r2SCAN meta-GGA predicts that Li3BrICl [#9] (-1.5% (100) biaxial strain) has a distance from Li to its farthest first-shell neighbor of 2.768 Å and an εzz (z normal to the (100) plane) of 1.100 %.
HSE06+BSE predicts that Na2KCsSe2 [#99] (at the lattice parameters of CsKNa2S2) has an index of refraction n at a wavelength of 589 nm accounting for electron-hole attraction of 2.327.
PET-OMat-S (machine-learned potential) gives LiK2P [#160] (remark: doubtful: it relaxed to a cell whose proportions differ from the given one's by over 8%; without LO-TO splitting) a maximum zone-center phonon frequency (no LO-TO splitting) of 301 1/cm.
r2SCAN meta-GGA gives GaW2Ta [#123] a calculated band gap of 0.00 eV.
WC predicts that SnCuBa [#187] (at the lattice parameters of BaAuSn) has a density of states N(E) averaged over approximately EF ± 0.2 eV of 0.459 states/eV per atom and an avg. Fermi velocity vF of 4.727 10⁵ m/s.
GGA-PBEsol predicts that In4AlAs5 [I-4m2] has a compression modulus of 58 GPa.
As measured, MgLiVO4 (Cmcm) at ambient pressure has a volume of 10.80 Å³/atom (293 K, diffraction). r2SCAN meta-GGA predicts that MgLiVO4 [Cmcm] (at 2.5 GPa) has a mean atomic volume of 10.5 Å³ per atom.
HISS predicts that Ag2GeSn [#123] has a density of states N(E) averaged over approximately EF ± 0.2 eV of 0.289 states/eV per atom.
When unstrained BN (P63/mmc) is measured, the thermal conductivity is 420 W/(m K) (in the basal plane, 295 K, time-domain thermoreflectance). When unstrained BN (cubic, F-43m) is measured, the thermal conductivity is 6 W/(cm K) (polycrystal). When unstrained BN (hexagonal (α-BN), P63/mmc) is measured, the thermal conductivity is 2.9 W/(m K) (along c). PET-OMat-S (machine-learned potential) predicts that w-BN [#186] (+0.5% (11-20) biaxial strain) has a mean phonon thermal conductivity κph at a temperature of 300 K of 585.7 W m⁻¹ K⁻¹, a basal-plane (⊥ c) lattice thermal conductivity at T = 300 K of 602.1 W m⁻¹ K⁻¹, a κph ∥ c at 300 K of 552.9 W m⁻¹ K⁻¹ and an average lattice thermal conductivity of the isotopically pure crystal at 300 K of 1105 W m⁻¹ K⁻¹.
SOGGA predicts that CaMn2Bi2 [I4/mmm] (at 0.5 GPa) has a net spin moment of 0.00 μB/atom.
GGA-PBEsol gives In6P5N [#21] an isotropic shear modulus μ (Hill approximation) of 32.96 GPa, an E_Hill of 86.05 GPa, a Poisson's ratio from the Hill-averaged bulk and shear moduli of 0.305, an empirically estimated Vickers hardness of 4.976 GPa, a vL (polycrystal) of 4.820 km/s and a polycrystalline transverse sound velocity of 2.551 km/s.
HSE06 hybrid DFT predicts that RhIr6Ti [#225] (remark: doubtful: it includes the strain energy of another functional's geometry) has an enthalpy of formation of -0.41 eV per atom.